Calculated properties

With r2SCAN, we obtain for elemental lithium in No. 229 (at 1 GPa) a calculated band gap of 0.0 eV. In the lab, Li (bcc, Im-3m) at ambient pressure shows a band gap of 0 eV (a metal, no gap). With HSE06, we obtain for TiHfN$_2$ in No. 160 a calculated band gap of 0.0 eV. With r2SCAN0, we obtain for SnSi3 in Fmm2 (+1% biaxial strain in the (001) plane) a calculated band gap of 1.3 eV. With rev-vdW-DF2, we obtain for Li4I3Cl in Pm-3m a calculated band gap of 4.2 eV. With PBEsol, we obtain for wurtzite cadmium(II) selenide in No. 186 a calculated band gap of 0.5 eV. Experimentally, CdSe (P63mc) has a band gap of 1.74 eV (hexagonal). Calculations on silver subfluoride (Ag$_2$F) in No. 164 with PBE yield a calculated band gap of 0.0 eV. When Ag2F (P-3m1) is measured, the band gap is 0 eV (hexagonal, a metal, no gap). With PBE0, we obtain for AlGaSb$_2$ in No. 115 (+0.75% biaxial strain in the (001) plane) a calculated band gap of 1.6 eV. With PBEsol, we obtain for Al$_6$P$_5$N in No. 157 a calculated band gap of 1.4 eV. Calculations on 2H-zinc monosulfide (-3% biaxial strain in the (0001) plane) with HSE06@PBE yield a calculated band gap of 3.4 eV. Experimentally, unstrained ZnS (2H, P63mc) has a band gap of 3.91 eV (2 K, gap at Gamma). With r2SCAN, we obtain for α-B in R-3m (-1.6% biaxial strain in the (10-10) plane) a calculated band gap of 1.4 eV. Experiment gives unstrained B (phase not stated) a band gap of 1.5 eV (approximate). With revTPSS, we obtain for In$_2$PSb in No. 115 a calculated band gap of 0.0 eV. Calculations on body-centered cubic elemental potassium (+2% uniaxial strain along [110]) with PBE yield a calculated band gap of 0.0 eV. Experiment gives unstrained K (Im-3m) a band gap of 0 eV (a metal, no gap). Calculations on zircon-type lutetium(III) phosphate in No. 141 with HSEsol yield a calculated band gap of 7.9 eV. In experiments on it, the optical gap is 8.6 eV (host exciton creation energy). Calculations on antifluorite Mg2Sn in Fm-3m with PBE yield a calculated band gap of 0.0 eV. Experimentally, it has a band gap of 0.33 eV (antifluorite, 0 K). Calculations on Hf2CuAl in Fm-3m with r2SCAN+SOC yield a calculated band gap of 0.0 eV. Calculations on rock-salt strontium monosulfide (-1.5% biaxial strain in the (001) plane) with GW (G₀W₀@PBE) yield a calculated band gap of 3.8 eV. When unstrained SrS (Fm-3m) is measured, the band gap is 4.1 eV.